Computed values

DFT (PBEsol) run on alpha-tungstia (P4/nmm), (001) in-plane biaxial strain of -2% (remark: without LO-TO splitting) finished: top zone-centre optical mode = 1103 cm^-1
GFN1-xTB (tight binding) run on B₆N₅As (R32) (remark: without LO-TO splitting) finished: top zone-centre optical mode = 1384 cm^-1
DFT (r2SCAN) run on ordered Ga₀.₅Al₀.₅P (P-4m2), at 1.5 GPa (remark: without LO-TO splitting) finished: top zone-centre optical mode = 448 cm^-1
PET-MAD-S 1.6 (machine-learned potential) run on TaZr₃Si₃Ge (Pm) (remark: without LO-TO splitting) finished: top zone-centre optical mode = 414 cm^-1
Buckingham (force field) run on rutile TiO2 (P42/mnm), -1% uniaxial strain along [001] (remark: without LO-TO splitting) finished: top zone-centre optical mode = 871 cm^-1 [expt.: unstrained TiO2 (rutile, P42/mnm): highest zone-centre phonon = 826 cm⁻¹ (single crystal, B2g mode)]
DFT (PBEsol) run on NiAs-type scandium monotelluride (P6₃/mmc), (0001) in-plane biaxial strain of +1% (remark: without LO-TO splitting) finished: top zone-centre optical mode = 225 cm^-1
rigid-ion Morse (force field) run on Ruddlesden-Popper distrontium titanate, (100) in-plane biaxial strain of -0.75% (remark: without LO-TO splitting) finished: top zone-centre optical mode = 707 cm^-1 [expt.: unstrained Sr2TiO4 (I4/mmm): highest zone-centre phonon = 578 cm⁻¹ (powder, Raman)]
PBE+D3(BJ) run on ordered Hf₀.₅Zr₀.₅SSe (P-3m1) (remark: without LO-TO splitting) finished: top zone-centre optical mode = 317 cm^-1
PET-OMat-S (machine-learned potential) run on Ti3VWC5 (R3m) (remark: without LO-TO splitting) finished: top zone-centre optical mode = 687 cm^-1
MACE-MPA-0 (machine-learned potential) run on ordered Cd₀.₅Zn₀.₅S (P-4m2) (remark: without LO-TO splitting) finished: top zone-centre optical mode = 288 cm^-1
DFT (PBEsol) run on LuMg2 (Fd-3m) (remark: without LO-TO splitting) finished: top zone-centre optical mode = 365 cm^-1
DFT (LDA) run on ordered In₀.₅Ga₀.₅P₀.₅Sb₀.₅ (Pmm2), (001) in-plane biaxial strain of +2% (remark: without LO-TO splitting) finished: top zone-centre optical mode = 303 cm^-1
PET-MAD-S 1.6 (machine-learned potential) run on zirconium(III) nitride (ZrN) (P6₃/mmc), (11-20) in-plane biaxial strain of -1% (remark: without LO-TO splitting) finished: top zone-centre optical mode = 649 cm^-1
DFT (PBE) run on tetragonal NbRu, uniaxial strain ε = +0.5% along [110] (remark: without LO-TO splitting) finished: top zone-centre optical mode = 146 cm^-1
DFT (PBE) run on cubic perovskite calcium titanium trioxide (remark: without LO-TO splitting) finished: top zone-centre optical mode = 556 cm^-1
optB88-vdW run on osmium monosilicide (OsSi) (Pm-3m), +4.5% shear, axes [110] and [001] (remark: without LO-TO splitting) finished: top zone-centre optical mode = 277 cm^-1